How well do first-principles methods describe K2MoCl6 (Fm-3m)?

### Lattice constant a
| source | value | notes |
|---|---|---|
| DFT-PBEsol | 9.725 Å | calculated |
| DFT (LDA) | 9.446 Å | calculated |
| measured | 9.85 Å | diffraction |

### Formation energy
| source | value | notes |
|---|---|---|
| r2SCAN+U | -1.653 eV/atom | calculated |
| DFT (LDA) | -1.592 eV/atom | calculated |
| SevenNet-l3i5 (machine-learned potential) | -1.449 eV/atom | calculated |
| DFT-PBE | -1.446 eV/atom | calculated |
| measured | -1475 kJ/mol, or -1.699 eV/atom | formation enthalpy, single crystal, 298 K |
| measured | -1464 kJ/mol, or -1.686 eV/atom | formation enthalpy |

### Volume
| source | value | notes |
|---|---|---|
| PET-OMat-S (machine-learned potential) | 28.22 Å³/atom | calculated |
| SevenNet-l3i5 (machine-learned potential) | 28.2 Å³/atom | calculated |
| WC | 26 Å³/atom | calculated |
| r2SCAN+U | 27.04 Å³/atom | calculated |
| MACE-MPA-0 (machine-learned potential) | 29.17 Å³/atom | calculated |
| DFT-PBE | 28.18 Å³/atom | calculated |
| DFT (LDA) | 23.22 Å³/atom | calculated |
| DFT-PBEsol | 25.55 Å³/atom | calculated |
| measured | 26.55 Å³/atom | diffraction |